{"formula": "SnTe2O6", "sg": "Pa-3", "xc": "SevenNet-l3i5 (machine-learned potential)", "remark": "without LO-TO splitting", "highest-frequency Γ mode without LO–TO splitting [cm^-1]": 793}
{"formula": "GaAlBN₃", "sg": "P3m1", "case": "under 10 GPa", "xc": "PBEsol", "remark": "without LO-TO splitting", "highest-frequency Γ mode without LO–TO splitting [cm^-1]": 1115}
{"formula": "zincblende GaN", "sg": "F4̄3m", "case": "(110) in-plane biaxial strain of +2.4%", "xc": "Tersoff (force field)", "remark": "without LO-TO splitting", "highest-frequency Γ mode without LO–TO splitting [cm^-1]": 760, "expt.": "unstrained GaN (F-43m): highest zone-centre phonon = 552 cm⁻¹"}
{"formula": "Cd4HgTe5", "sg": "R3m", "xc": "PBEsol", "remark": "without LO-TO splitting", "highest-frequency Γ mode without LO–TO splitting [cm^-1]": 161}